Computed values

- As1 Cs1 Na2 [Fm$\bar{3}$m, no. 225]: SOGGA (remark: without LO-TO splitting) top optical phonon 138 cm-1
- Al1 B4 N5 [I$\bar{4}$, no. 82], (001) biaxial strain, ε = +3%: r²SCAN (remark: without LO-TO splitting) top optical phonon 1006 cm-1
- L21 TiCo$_{2}$Al: MACE-MPA-0 (machine-learned potential) (remark: without LO-TO splitting) top optical phonon 339 cm-1
- Mg1 Y2 Zn1 [P4/mmm, no. 123]: MACE-MPA-0 (machine-learned potential) (remark: without LO-TO splitting) top optical phonon 201 cm-1
- GaAl5Sb6 [P3m1]: PBEsol (remark: without LO-TO splitting) top optical phonon 326 cm-1
- WSSe [R3m], +1% biaxial strain in the (0001) plane: r²SCAN+D3(BJ) (remark: without LO-TO splitting) top optical phonon 420 cm-1; vs expt.: WSSe (P3m1): highest zone-centre phonon 422 cm⁻¹ (film, 1 layer, 10 K, Raman)
- Ge3 Si1 Ta4 Ti4 [Amm2, no. 38], (100) biaxial strain, ε = +2.4%: MACE-MPA-0 (machine-learned potential) (remark: without LO-TO splitting) top optical phonon 313 cm-1
- Ba1 Cd2 O3 [P$\bar{3}$m1, no. 164]: optPBE-vdW (remark: without LO-TO splitting) top optical phonon 422 cm-1
- F6 Pd1 Tl2 [Fm$\bar{3}$m, no. 225], uniaxially strained by -2.25% along [110], zero transverse strain: r²SCAN (remark: without LO-TO splitting) top optical phonon 592 cm-1
- Ga1 Mo1 Ta2 [P4/mmm, no. 123]: PBEsol (remark: without LO-TO splitting) top optical phonon 244 cm-1
- AgH [P63/mmc]: HISS (remark: without LO-TO splitting) top optical phonon 1076 cm-1
- Heusler TiCo$_{2}$Ge, keeping the TiCo$_{2}$Si lattice: r²SCAN (remark: without LO-TO splitting) top optical phonon 291 cm-1
- L12 NbZn3 [Pm-3m]: HSE06 (remark: without LO-TO splitting) top optical phonon 244 cm-1
- Ba1 Cl6 La1 Na1 [P3, no. 143]: HSE06 (remark: without LO-TO splitting) top optical phonon 225 cm-1
- Ag3 Au1 Ca2 [R$\bar{3}$m, no. 166], keeping the Ca$_{2}$Pd$_{3}$Au lattice: PET-OMat-S (machine-learned potential) (remark: without LO-TO splitting) top optical phonon 242 cm-1
- LaInTe2 [Amm2]: PBEsol (remark: without LO-TO splitting) top optical phonon 158 cm-1
- As3 In4 N1 [P3m1, no. 156], under an applied pressure of 1.5 GPa: r²SCAN (remark: without LO-TO splitting) top optical phonon 509 cm-1
- Br1 Cl2 H1 Li4 [P2/m, no. 10]: PET-OMAD-S+D3(BJ) (machine-learned potential) (remark: without LO-TO splitting) top optical phonon 668 cm-1
- Ca1 O3 [Aea2, no. 41], (001) biaxial strain, ε = +1.5%: r²SCAN (remark: without LO-TO splitting) top optical phonon 931 cm-1
- K1 O2 Rb1 [C2/c, no. 15], uniaxially strained by +2.25% along [001], zero transverse strain: PBEsol (remark: without LO-TO splitting) top optical phonon 839 cm-1
- NbIrSi [F-43m]: optB88-vdW (remark: without LO-TO splitting) top optical phonon 273 cm-1
- SC16 GaAs, (111)-plane biaxial strain: +2.25%, cell clamped out of plane: bond-order (force field) (remark: without LO-TO splitting) top optical phonon 292 cm-1; vs expt.: unstrained GaAs (F-43m): highest zone-centre phonon 269 cm⁻¹ (far-infrared ellipsometry)
- La2InGe [P4/mmm]: r²SCAN (remark: without LO-TO splitting) top optical phonon 144 cm-1
- MnP-type PtGe [Pnma, no. 62], (100)-plane biaxial strain: +1.5%, cell clamped out of plane: PBEsol (remark: without LO-TO splitting) top optical phonon 242 cm-1
- K1 O3 Ta1 [Pm$\bar{3}$m, no. 221]: r²SCAN (remark: without LO-TO splitting) top optical phonon 531 cm-1; vs expt.: highest zone-centre phonon 546 cm⁻¹ (single crystal, 300 K, hyper-Raman scattering)
- Ni1 Ru1 [P4/mmm, no. 123], keeping the NiPt lattice: PET-OMat-S (machine-learned potential) (remark: without LO-TO splitting) top optical phonon 183 cm-1
- Y4CNO2 [I4/mmm]: MACE-MPA-0 (machine-learned potential) (remark: without LO-TO splitting) top optical phonon 455 cm-1
- KGaPo2 [I4/mcm]: PET-MAD-S 1.6 (machine-learned potential) (remark: without LO-TO splitting) top optical phonon 213 cm-1
- YFI2 [P63/mmc], -1.5% biaxial strain in the (11-20) plane: HSE06+D3 (remark: without LO-TO splitting) top optical phonon 302 cm-1
- Bi2 O4 Sr1 [C2/m, no. 12], -2% strain applied along the [001] axis: r²SCAN+D3(BJ) (remark: without LO-TO splitting) top optical phonon 679 cm-1
- As1 Bi1 Ca2 K2 [P4mm, no. 99]: LDA (remark: without LO-TO splitting) top optical phonon 219 cm-1
- Ag2 Al1 La1 Mg1 [I$\bar{4}$m2, no. 119]: PBEsol (remark: without LO-TO splitting) top optical phonon 268 cm-1